First-principles data

At the DFT-PBEsol level, Sr2NbTiO6 [P4/mmm] (at 8 GPa) shows a change in volume of -3.882 %. At the rev-vdW-DF2 level, GeSb2SeTe3 [R3m, #160] (+0.8% equibiaxial strain in (0001)) shows a volume of 29.1 Å³ per atom. According to PET-OMat-S (machine-learned potential), Ni3Pd [Cmmm] (at 4 GPa) has a volume of 12.0 Å³ per atom. Measurements on CdV2O6 (C2/m) find a volume of 12.01 Å³/atom (diffraction). According to DFT-PBE, CdV2O6 [Fm-3m] has a volume of 11.5 Å³ per atom.